DFT results

r2SCAN gives RbAlSi(001) (#129) a work function of 1.30 eV. r2SCAN gives TiCr2(110) (#139) a work function of 4.53 eV. r2SCAN predicts that TiSi2O6 (#96) has a modulus of rigidity (G) of 24 GPa and an E-modulus of 33 GPa. r2SCAN predicts that Sr2Bi3FeO12 (#2) has a cell volume per atom of 13.8 Å³ per atom. r2SCAN+rVV10 predicts that CaSnN2 (#33) has a net magnetic moment μ of 0.00 μ_B/atom. r2SCAN predicts that CaTe2O5(101) (#60) has a surface formation energy of 0.43 J/m2. r2SCAN predicts that AgRh2F7 (#74) has a cell volume per atom of 14.7 Å³ per atom. r2SCAN predicts that Ba3Ga3PaGe2O14 (#150) has a formation energy from the elements of -2.67 eV/atom. r2SCAN gives WRe2Co (#63) a calculated density of 18.33 g cm⁻³, a decomposition energy ΔEd (compound minus competing phases) of 135 meV atom⁻¹, an atomisation energy per atom of 6.82 eV/atom and a density of states at the Fermi level of 1.01 per eV per atom. r2SCAN gives a (10-2)-oriented surface of parawollastonite (CaSiO3) a surface formation energy of 0.89 J/m2. r2SCAN gives Cr2B9P13 (#156) a calculated density of 3.38 g cm⁻³, a decomposition energy ΔEd (compound minus competing phases) of 43 meV atom⁻¹, an atomisation energy per atom of 4.87 eV/atom and a density of states at the Fermi level of 0.05 per eV per atom. PBEsol gives Rh2TiGa (P4/mmm) a K0 of 215 GPa. In the lab, LaF3 (P-3c1) shows an ionisation energy of 11.7 eV (film, ultraviolet photoemission threshold). r2SCAN predicts that LaF3(101) (#62) has an E_vac − E_VBM of 8.88 eV. r2SCAN+rVV10 predicts that Nb4KrF22 (P1) has a calculated density of 3.69 g cm⁻³, a decomposition energy ΔEd (compound minus competing phases) of 13 meV atom⁻¹ and an atomisation energy per atom of 4.72 eV/atom. r2SCAN predicts that CsNa2VS4(100) (#121) has a surface formation energy of 0.27 J/m2. r2SCAN+rVV10 predicts that BaHg6In14Se14 (#174) has a calculated density of 6.38 g cm⁻³, a decomposition energy ΔEd (compound minus competing phases) of 101 meV atom⁻¹, an atomisation energy per atom of 2.86 eV/atom and a density of states at the Fermi level of 0.35 per eV per atom. Experimentally, Ru2Si3 (Pbcn) has a band gap of 0.7 eV (low-temperature, thermal gap, approximate) and a band gap of 0.7 eV (orthorhombic, resistivity vs temperature). HSE06 gives orthorhombic Ru2Si3 a theoretical direct gap Eg^dir of 1.09 eV and a theoretical Eg^SOC of 1.08 eV. r2SCAN predicts that Sr2ScAlO5 (#46) has a K0 of 121 GPa. HSE06 predicts that KMn15Se15I (#8) has a net magnetic moment μ of 0.00 μ_B/atom. PBEsol gives MgPt4Sn(001) (#139) a surface formation energy of 0.24 J/m2. r2SCAN predicts that Zr3WC4 (#65) has a formation energy from the elements of -0.74 eV/atom. r2SCAN predicts that TiTaW6Hg (#129) has a K0 of 208 GPa. Experiment gives TiSi2 (Cmcm) a band gap of 0 eV (C49, metallic, no gap). HSE06 predicts that C49 TiSi2 (#63) has a theoretical energy band gap of 0.00 eV. r2SCAN gives Hf5In2B8 (#187) a decomposition energy ΔEd (compound minus competing phases) of 30 meV atom⁻¹ and a density of states at the Fermi level of 0.30 per eV per atom. In the lab, Ca3N2 (α, anti-bixbyite, Ia-3) shows a band gap of 1.55 eV. HSE06 gives Ca3N2 (#12) a theoretical direct gap Eg^dir of 1.30 eV. r2SCAN predicts that MnTi2O6 (#60) has a calculated density of 4.63 g cm⁻³, a decomposition energy ΔEd (compound minus competing phases) of 26 meV atom⁻¹ and an atomisation energy per atom of 6.15 eV/atom. r2SCAN gives Cr3B2 (#127) a modulus of rigidity (G) of 217 GPa and an E-modulus of 504 GPa. When Sb2Te3 (R-3m) is measured, the density is 6.5 g/cm³ (300 K) and the cohesive energy is 2.53 eV per atom (heats of formation). r2SCAN+rVV10 gives Sb2Te3 (#51) a calculated density of 6.21 g cm⁻³, a decomposition energy ΔEd (compound minus competing phases) of 30 meV atom⁻¹, an atomisation energy per atom of 2.72 eV/atom and a density of states at the Fermi level of 0.18 per eV per atom. HSE06 predicts that NaBaSnTaO6 (#131) has a formation energy from the elements of -2.48 eV/atom. r2SCAN predicts that TiGe2O6(112) (#60) has a surface formation energy of 1.19 J/m2. r2SCANh gives Na2B5C2N3 (#20) a theoretical direct gap Eg^dir of 2.44 eV, a calculated density of 2.12 g cm⁻³ and a decomposition energy ΔEd (compound minus competing phases) of -3 meV atom⁻¹. r2SCAN gives W9TlAs2 (#123) a cell volume per atom of 17.4 Å³ per atom.